- monoclinic HfO2 [P21/c], (010) surface, 10.4 Å film: DFT-HSE06 (remark: doubtful: the cell's symmetry or starting geometry may have kept it from a lower structure) computed minimum vertical band gap 2.975 eV; vs observed: bulk HfO2 (monoclinic, P21/c): smallest direct gap 5.61 eV (powder, 300 K, diffuse reflectance)